First-principles data

Q: What does PET-OMat-S (machine-learned potential) give for GaBaGeH (space group P3m1) (+1.5% biaxial strain in the (11-20) plane) (remark: without LO-TO splitting)?
A: The highest zone-center phonon is 1110 cm⁻¹.

Q: What does MACE-MPA-0 (machine-learned potential) give for CuBiSCl2 (space group Cmcm) (-3% uniaxial strain along [010]) (remark: without LO-TO splitting)?
A: The highest zone-center phonon is 329 cm⁻¹.

Task: estimate the PET-OMAD-S (machine-learned potential) result for wurtzite CdSe (space group P63mc) (remark: without LO-TO splitting).
Answer: highest zone-center phonon 184 cm⁻¹

Q: What does PBE+D3(BJ) give for arsenic pentafluoride (space group I4/m) (at 0.5 GPa) (remark: without LO-TO splitting)?
A: The highest zone-center phonon is 735 cm⁻¹.

Q: What does PET-OMat-S (machine-learned potential) give for CrTi6C4Al (space group P-6m2) (remark: without LO-TO splitting)?
A: The highest zone-center phonon is 673 cm⁻¹.

Task: estimate the GGA-PBE result for AlB2-type tantalum diboride (+0.75% biaxial strain in the (0001) plane) (remark: without LO-TO splitting).
Answer: highest zone-center phonon 767 cm⁻¹

Q: What does PET-OMAD-S+D3(BJ) (machine-learned potential) give for AgAlSSe (space group R3m) (+1.5% biaxial strain in the (0001) plane) (remark: without LO-TO splitting)?
A: The highest zone-center phonon is 521 cm⁻¹.

Experimentally, Si0.75Ge0.25 (diamond-type random alloy, Fd-3m) has a highest zone-centre phonon of 502 cm⁻¹ (film, 300 K, Raman scattering).
Q: What does GFN1-xTB (tight binding) give for Si3Ge (space group P-4m2) (remark: without LO-TO splitting)?
A: The highest zone-center phonon is 436 cm⁻¹.

Task: estimate the GFN1-xTB (tight binding) result for hcp copper (remark: without LO-TO splitting).
Answer: highest zone-center phonon 149 cm⁻¹

Task: estimate the rVV10 result for HfSnS4 (space group P2/m) (remark: without LO-TO splitting).
Answer: highest zone-center phonon 314 cm⁻¹

Q: What does PET-OMAD-S+D3(BJ) (machine-learned potential) give for ZrSSe (space group P3m1) (+2.4% uniaxial strain along [11-20], other dimensions held) (remark: without LO-TO splitting)?
A: The highest zone-center phonon is 314 cm⁻¹.

As measured, unstrained AgCrSe2 (R3m) has a highest zone-centre phonon of 263.7 cm⁻¹ (single crystal, in the basal plane, 14 K, infrared reflectivity).
Task: estimate the GGA-PBE result for AgCrSe2 (space group R3m) (+0.5% biaxial strain in the (0001) plane) (remark: without LO-TO splitting).
Answer: highest zone-center phonon 262 cm⁻¹

Q: What does EAM (force field) give for FeCoPdNi (space group Pmm2) (remark: without LO-TO splitting)?
A: The highest zone-center phonon is 291 cm⁻¹.

Q: What does GGA-PBEsol give for B32 GaLi (remark: without LO-TO splitting)?
A: The highest zone-center phonon is 369 cm⁻¹.

Task: estimate the MACE-MPA-0+D3(BJ) (machine-learned potential) result for Be3Cd3SSe5 (space group P3m1) (remark: without LO-TO splitting).
Answer: highest zone-center phonon 568 cm⁻¹

Q: What does AM05 give for ordered Hg0.25Mg0.75S0.5Se0.5 (space group Cmm2) (remark: without LO-TO splitting)?
A: The highest zone-center phonon is 327 cm⁻¹.